Formula; Space group; Theory; V/N [Å3/atom]; measured
orthorhombic LuNi₃Pb₃Sc₂; Amm2, No. 38; r2SCAN; 18.9; -
KNiAlF6; C2/m; r2SCAN+rVV10; 13.5; -
cubic Al₃Ni₅; Im3̄m, No. 229; r2SCAN; 11.3; -
monoclinic AsCuF₅; P2₁, No. 4; r2SCAN; 14.3; -
monoclinic Cl₄H₄NW; C2, No. 5; r2SCAN+rVV10; 15.7; -
rhombohedral Fe₂NiO₆Ti; R3, No. 146; HSE06; 10.1; -
monoclinic Ag₃RbSe₂; C2/m, No. 12; r2SCAN+rVV10; 24.4; volume = 24.75 Å³/atom (diffraction)
tetragonal AuKS₂; P4/mbm, No. 127; HSEsol; 24.2; -
rhombohedral Li₂Tl; R3̄m, No. 166; r2SCAN; 21.6; -
α-lithium gallium oxide; -; PBE; 9.2; LiGaO2 (Pna21): volume = 10.75 Å³/atom (diffraction)
cubic Ni₅Sb₄Ti₄; P4̄3m, No. 215; r2SCAN; 16.3; -
InF; Fddd; r2SCAN+rVV10; 21.2; -